Calculated properties

cubic zinc hexafluorozirconate by DFT (r2SCAN) -> V/N 16.3 Å³ per atom
iron ruthenium phosphide FeRuP in Pnma, #62 by DFT (r2SCAN) -> formation energy -0.39 eV per atom
CsCuO in Cmcm by r2SCAN+rVV10 -> V/N 25.2 Å³ per atom; vs lab value: volume = 25.60 Å³/atom (diffraction)
tungsten aluminum germanide W8AlGe in Cmmm, #65 by DFT (PBE) -> formation energy 0.09 eV per atom
Bi3Se4Br in C2/m by r2SCAN+rVV10 -> formation energy -0.51 eV per atom
Mg2PdPt in P4/mmm by DFT (r2SCAN) -> incompressibility 120 GPa
Ca6N3IF2 in P-3m1 by r2SCANh -> computed smallest valence-to-conduction band separation at the same k-point 2.80 eV, mass density 3.51 g/cm³, decomposition energy (negative if stable) 30 meV per atom
calcium molybdenum fluoride CaMoF6 in P-1, #2 by r2SCAN+U -> V/N 17.4 Å³ per atom
SrYb4Si5O17 in P21/m, #11 by DFT (r2SCAN) -> computed band-gap energy 0.92 eV
potassium calcium antimonide KCaSb in P4/nmm, #129 by r2SCANh -> net magnetic moment μ 0.00 μB per atom
Rb2GaB5O10·4H2O in C2221, #20 by DFT (r2SCAN) -> net magnetic moment μ 0.00 μB per atom
zirconium monoboride in Pnma, #62 by DFT (PBE) -> modulus of rigidity 133.8 GPa, elastic modulus 318 GPa
(C6H4O2)(Cl2) in P-1, #2 by r2SCAN+D4 -> net magnetic moment μ 0.00 μB per atom
rubidium lutetium iodide RbLuI4 in P2/c, #13 by HSEsol -> V/N 47.6 Å³ per atom
NaI in F-43m by DFT (PBE) -> formation energy -1.23 eV per atom; vs lab value: NaI (Fm-3m): formation enthalpy = -287.8 kJ/mol (298 K)
PbBrF in P4/nmm by r2SCAN+rVV10 -> net magnetic moment μ 0.00 μB per atom
calcium iron boride CaFe4B4 in P42/n, #86 by DFT (PBE) -> formation energy -0.37 eV per atom
samarium chromium carbide SmCrC2 in Amm2, #38 by DFT (r2SCAN) (remark: 4f moments left out) -> net magnetic moment μ 0.00 μB per atom
iron carbonate in C2/c, #15 by PBEsol+U+V -> d character of the VBM (PBEsol+U+V) 16 %, average linear-response Hubbard U 7.47 eV, average intersite interaction V with the ligands from linear-response theory 0.94 eV
Ra2TiTaO6 in Fm-3m by DFT (r2SCAN) -> computed band-gap energy 0.00 eV
K-Au compound K7Au6 in I4/mmm, #139 by DFT (PBE) -> formation energy -0.27 eV per atom
Mn11SiO24 in P2, #3 by r2SCAN+U -> V/N 9.0 Å³ per atom
gamma-triphosphorus pentanitride by DFT (PBE) -> modulus of rigidity 111 GPa, elastic modulus 258 GPa
cesium copper oxide Cs3CuO3 in P63/m, #176 by r2SCAN+rVV10 -> V/N 25.4 Å³ per atom
Ca3Cu2O4I2 in I4/mmm by r2SCAN+rVV10 -> V/N 17.5 Å³ per atom
antimony(III) oxyfluoride in Pna21, #33 by DFT (r2SCAN) -> V/N 17.9 Å³ per atom; vs lab value: SbOF (Pnma): volume = 16.62 Å³/atom (diffraction)
yttrium silver telluride YAgTe2 in P-421m, #113 by hybrid DFT (HSE06) -> computed band-gap energy 1.45 eV
rubidium manganese chloride RbMnCl4 in R-3, #148 by r2SCAN+U -> V/N 28.2 Å³ per atom
titanium trichloride in Pm-3m, #221, double counting: following, kelvin: 600 by PBEsol+DMFT at 600 K, paramagnetic -> charge gap of the paramagnetic DMFT solution 0.0 eV, m*/m_band (DMFT) 2.5, DMFT electronic specific heat coefficient per formula unit 18.2 mJ/(mol K²), maximum single-axis long-lived local moment of the paramagnetic phase from DMFT 0.7 μ_B, largest instantaneous local magnetic moment along one axis from DMFT 1.44 μ_B
K2PbNi2(CN)4 in I4/mmm, #139 by DFT (r2SCAN) -> mass density 3.57 g/cm³, decomposition energy (negative if stable) 117 meV per atom, cohesion energy 5.00 eV per atom, density of states at the Fermi energy 0.07 per eV per atom
Li2MnOSe in I4/mmm, element: Mn by r2SCAN+U+V -> mean Hubbard parameter U from r2SCAN linear-response calculations 5.16 eV, metal–ligand ⟨V⟩ (LR, r2SCAN) 0.28 eV
barium copper phosphide BaCuP in P63/mmc, #194 by r2SCAN+rVV10 -> mass density 5.58 g/cm³, decomposition energy (negative if stable) -56 meV per atom, cohesion energy 4.20 eV per atom, density of states at the Fermi energy 0.11 per eV per atom